First-principles data

Task: estimate the SevenNet-0 (machine-learned potential) result for ilmenite-type LiTaO3.
Answer: ΔEf -2.71 eV/atom
Experimentally, LiTaO3 (rhombohedral, R3c) has a formation enthalpy of -1416 kJ/mol (powder, 298 K, oxide melt solution calorimetry with thermochemical cycle).

Task: estimate the r²SCAN+rVV10 result for a nanosheet of alpha-AgF2 (1 layer thick).
Answer: work function 7.35 eV